DFT results

elemental manganese (space group No. 229)
functional: DFT (PBE)
remark: not the ground state
C12: 241.8 GPa
C44: 140.1 GPa
maximum atom-resolved spin moment: 0.812 Bohr magnetons
polycrystalline Poisson's ratio ν (Hill average): 0.393
measured: Mn (I-43m): ordered moment = 1.7 μB (for Mn); Mn (α, complex cubic, I-43m): Poisson's ratio = 0.24

NiCo5Ru (space group No. 8), -1.2% [010] uniaxial strain
functional: PET-OMat-S (machine-learned potential)
strain energy: 1.301 meV per atom
axial stress under uniaxial loading (tensile positive): -3.175 GPa